Computed values

We ran DD-PBE0 on a substitutional Ni impurity at the Cd site (Ni_Cd) in CdP2 (cadmium diphosphide) in Pna21 (1 in 8) and found that its calculated widest gap near the Fermi level is 0.911 eV. Measurements on undoped CdP2 (P43212) find a band gap of 2.06 eV (single crystal, 300 K).